First-principles data

| crystal | symmetry | system | theory | remark | result | lab value |
|---|---|---|---|---|---|---|
| intermetallic YCu2Al3 | P6/mmm | +1.5% shear deformation between [0001] and [11-20] | DFT-r2SCAN | - | average distance from each atom to its closest neighbor 2.612 Å; shortest Cu–neighbor distance in the first coordination shell 2.518 Å; largest Cu–ligand distance in the first coordination shell 2.549 Å | - |
| ordered Mg0.5Cd0.5Te | P-4m2 | - | DFT-PBEsol | - | maximum zone-centre phonon frequency ω_max of the modelled cell 254.8 cm^-1; formation energy referenced to the F-43m phases of CdTe and MgTe 2.888 meV/atom | - |
| ordered ZnSe0.75Te0.25 | Cm | - | DFT-HSE06 | - | computed band gap E_g 1.84 eV | - |
| intermetallic TaIrAl | I4mm | - | DFT-HSE06 | - | N(E) within ~0.2 eV of E_F 0.449 states/eV per atom; average v_F 5.263 10⁵ m/s; Voigt–Reuss–Hill shear modulus 124.8 GPa; E_VRH 316.7 GPa; elastic tensor component C11 449.1 GPa; elastic tensor component C12 98.81 GPa | - |
| cesium sodium palladium oxide CsNaPdO2 | C2/m | - | DFT-r2SCAN | - | min. optical phonon freq. at Γ (imag. as negative) -37.28 cm^-1 | - |
| intermetallic TiMnRu2 | P4/mmm | - | DFT-PBEsol | - | elastic tensor component C12 126.8 GPa; elastic tensor component C13 172.4 GPa; elastic tensor component C33 364.4 GPa; elastic tensor component C44 134.6 GPa; largest atomic spin magnetic moment 3.026 Bohr magnetons; Poisson's ratio (Voigt–Reuss–Hill average) 0.285 | - |
| GdYO2F2 | C2/m | - | DFT-r2SCAN | - | computed band gap E_g 4.95 eV | - |
| Cu3As | Pm-3m | - | DFT-r2SCAN | - | volume 23.2 Å³/atom | Cu3As (P-3c1): volume 13.48 Å³/atom (diffraction) |
| intermetallic Hf3Sn | Pm-3n | - | PET-OMat-S (machine-learned potential) | - | volume 21.8 Å³/atom | - |
| intermetallic TaNb2Mn | Immm | - | MACE-MPA-0 (machine-learned potential) | - | ΔE_f -0.06 eV/atom | - |
| TaMoNiPt | Pmmm | - | PET-OMat-S (machine-learned potential) | without LO-TO splitting | highest optical phonon frequency at Γ 213 cm^-1 | - |
| lutetium gallium aluminum oxide LuGa2AlO6 | R-3 | - | MACE-MPA-0 (machine-learned potential) | - | B_0 161 GPa | - |